Crystal, Symmetry, System, Theory, Remark, Result, expt.
orthorhombic Cs2Li2HfS4, "C222, #21", -, DFT (r2SCAN), -, enthalpy of formation -1.7 eV atom⁻¹, -
monoclinic Nb3VN5, "Cm, #8", -, DFT (r2SCAN), -, calculated energy band gap 0.0 eV, -
trigonal Ir2Ni, "P-3m1, #164", -1.5% isotropic strain within the (11-20) plane, PBEsol+DMFT, -, long-time d-shell moment in the paramagnet (maximum over sites) 0.143 μ_B; maximum equal-time d-shell moment 1.050 μ_B; effective mass enhancement 1.255, -
Ru4NiAl5, C2/m, -1.5% uniaxial strain along [010], DFT (r2SCAN), -, cell length a 12.63 Å; b-axis length 4.125 Å; lattice constant c 5.141 Å; ρ 7.711 g/cm³; mean nearest-neighbor separation 2.529 Å; shortest bond length from Al to its first coordination sphere 2.509 Å, -
monoclinic Ca2Ag2Bi2Se3S3, "Pm, #6", -, DFT (r2SCAN), -, enthalpy of formation -1.0 eV atom⁻¹, -
tetragonal Fe2Ru9Ag, "P4/mmm, #123", -, DFT (r2SCAN), doubtful, DOS near E_F (about ±0.4 eV) 0.989 states/eV per atom; degree of spin polarisation around E_F -6.70 %; maximum atom-resolved spin moment 2.737 μ_B, -
monoclinic Sn3GeO4, "P2/c, #13", -, MACE-MPA-0 (machine-learned potential), -, volume per atom 18 A^3/atom, -
monoclinic RuO4, "C2/c, #15", -1% isotropic strain within the (001) plane, r2SCAN+D3(BJ), -, volume per atom 14 A^3/atom, -
cubic Ca2CdSeO6, "Fm-3m, #225", -, DFT (r2SCAN), doubtful: the cell is unstable against strain in DFT, elastic stiffness constant C11 278.1 GPa; elastic stiffness constant C12 81.55 GPa; elastic stiffness constant C44 -52.17 GPa, -
Hf2GaAl3, R-3m, -, DFT (PBEsol), -, bulk modulus B_0 125 GPa, -
trigonal RbCuGaF6, "P312, #149", -, DFT (r2SCAN), -, ρ 3.811 g/cm³; cell length a 5.255 Å; lattice constant c 6.061 Å, -
tetragonal CrRuPd6, "P4/mmm, #123", -, optB86b-vdW, -, DOS near E_F (about ±0.2 eV) 1.567 states/eV per atom; degree of spin polarisation around E_F 8.09 %; maximum atom-resolved spin moment 3.057 μ_B, -
orthorhombic LaPd4Ga, "Cmmm, #65", -, DFT (PBEsol), -, DOS near E_F (about ±0.2 eV) 0.296 states/eV per atom; G_VRH 49.80 GPa; polycrystalline Young's modulus (Hill) 133.7 GPa; VRH Poisson's ratio 0.343; longitudinal sound speed in the polycrystalline material 4.578 km s⁻¹; S-wave velocity of the polycrystalline material 2.239 km s⁻¹, -
rock-salt YSe, Fm-3m, -, DFT (r2SCAN), -, bulk modulus B_0 85 GPa, "bulk modulus 82 GPa (powder, high-pressure energy-dispersive XRD)"
orthorhombic Hf4InGa, "Cmmm, #65", -, WC, -, DOS near E_F (about ±0.2 eV) 0.441 states/eV per atom, -
orthorhombic MnFe2Si3, "Cmmm, #65", -, DFT (r2SCAN), -, volume per atom 13 A^3/atom, -
NbS3-I, "P-1, #2", -1.6% isotropic strain within the (001) plane, HSE06+D3, -, volume per atom 19 A^3/atom, -
SnSi3CGe3, P3m1, -, DFT (r2SCAN), -, volume per atom 20 A^3/atom, -
rhombohedral Rb3KIn4Bi4H4, "R3m, #160", at the lattice parameters of Rb3KIn4Sb4H4, hybrid DFT (HSE06), -, calculated minimum direct band gap 0.627 eV, -
CrPt4, P-1, "-3.6% biaxial strain in the (100) plane, other dimensions held", DFT (r2SCAN), -, magnetization M 0.0 μB/atom, -
orthorhombic AgMnTiS4, "Imma, #74", "+3% biaxial strain in (001), no Poisson relaxation", hybrid DFT (HSE06), -, magnetization M 0.0 μB/atom, -
orthorhombic Mo5Fe3, "Cmmm, #65", -, DFT-LDA, -, magnetization M 0.7 μB/atom, -
orthorhombic CsInZnSe2, "Cmme, #67", -, DFT (r2SCAN), -, ρ 4.600 g/cm³; mean nearest-neighbor separation 2.814 Å; cell length a 5.876 Å; b-axis length 14.89 Å; lattice constant c 7.775 Å; ⟨d⟩ from the In site to its 2 NNs 2.918 Å, -
orthorhombic Mo2IrAg2Pt3, "Pmm2, #25", uniaxially strained by -2% along [001], MS0, -, DOS near E_F (about ±0.2 eV) 0.887 states/eV per atom, -